Calculated properties

ordered In0.5Al1.5O3 (R3, no. 146), (0001)-plane biaxial strain: +2.4%, cell clamped out of plane; GGA-PBE; mean electron effective mass 0.33 electron masses
ordered Sn0.875Ge0.125 (Cm, no. 8); DFT-LDA; density of states within about 0.2 eV of the Fermi level 0.092 states/eV per atom
SnV4O12 (C2, no. 5); r²SCAN; net magnetic moment 0.00 μB per atom
BiInGa2O6 (R3), +1.2% shear strain between [1-100] and [0001]; GGA-PBE; mean distance to the nearest neighbour 2.045 Å; shortest distance from Ga to its first shell of neighbours 1.975 Å; longest distance from Ga to its first shell of neighbours 2.130 Å
ZrSnS4 (P2/m, no. 10), at 0.5 GPa; DFT-LDA; lowest optical phonon at the zone centre (negative if imaginary) 45.15 cm⁻¹
AsF5 (I4/m, no. 87), (001) in-plane biaxial strain of -1.6%; SevenNet-0+D3(BJ) (machine-learned potential); volume 13.5 Å³ per atom [observed: unstrained AsF5 (P63/mmc): volume = 15.42 Å³/atom (diffraction)]
Hf3NbN4 (C2/c); PET-MAD-S 1.6 (machine-learned potential); transverse speed of sound in a polycrystal 3.225 km/s; elastic Debye temperature 473.3 K
In3B2P2As3 (R3m, no. 160); rSCAN (remark: doubtful: it includes the strain energy of another functional's geometry); formation energy 0.03 eV per atom
Sn3S2Se4 (Cm); HSE06@PBE; calculated smallest direct gap 1.491 eV
zinc-blende AlSb, -1% uniaxial deformation along [111]; GGA-PBEsol; hole mass (harmonic mean over directions) 0.177 m_e; energy relative to the unstrained cell 0.851 meV/atom; uniaxial stress, positive in tension -0.900 GPa [observed: unstrained AlSb (F-43m): hole mass = 0.39 m_e]
Cd2AsCl (P3m1, no. 156); PBE+D3(BJ) (remark: doubtful: the k-mesh, or the interpolation on it, may be too coarse); elastic constant C11 52.96 GPa; elastic constant C12 53.14 GPa
ordered MgS0.5Se0.5 (P3m1, no. 156); HSE; calculated band gap 3.90 eV
ordered Ga0.5Al0.5N (P4/mmm, no. 123); PET-MAD-S 1.6+D3(BJ) (machine-learned potential) (remark: without LO-TO splitting); highest zone-center phonon frequency 666 cm⁻¹
fluorite-type LaH2 (Fm-3m); GGA-PBE; volume 15.1 Å³ per atom [observed: volume = 15.09 Å³/atom (diffraction)]
AlYO3 (P3m1, no. 156); PBE0@PBE; calculated smallest direct gap 5.428 eV
ordered Hf0.5Zr0.5O2 (Pmmn, no. 59), (001) in-plane biaxial strain of -2%; revTPSS; calculated smallest direct gap 4.492 eV
Mn5SbO12 (C2/m, no. 12), (001) in-plane biaxial strain of +1.2%; PBE+D3(BJ); lattice constant a 5.159 Å; lattice constant b 8.936 Å; lattice constant c 9.135 Å; density 4.725 g/cm³; mean distance to the nearest neighbour 1.952 Å; shortest distance from O to its first shell of neighbours 1.944 Å
half-Heusler TiCoAs; GGA-PBEsol; lowest optical phonon at the zone centre (negative if imaginary) 258.1 cm⁻¹; mean electronic relative permittivity 18.97
TiNbCN (Cm); PET-MAD-S 1.6 (machine-learned potential); bulk modulus 253 GPa
Sb2Se2Te (R3m, no. 160); DFT-LDA; formation energy -0.20 eV per atom
In3AuSn (Cm, no. 8), using the In3CuSn cell parameters; GGA-PBEsol (remark: doubtful: the k-mesh, or the interpolation on it, may be too coarse); density of states within about 0.2 eV of the Fermi level 0.361 states/eV per atom
In4S3Se3 (P2/m); DFT-LDA; volume 23.4 Å³ per atom
Co2TiAl4 (Cm), -2.25% uniaxial strain along [001]; DFT-LDA; volume 12.7 Å³ per atom
Cs2LiSbI6 (Fm-3m, no. 225), (001) in-plane biaxial strain of -1.5%; GGA-PBEsol; mean electron effective mass 0.33 electron masses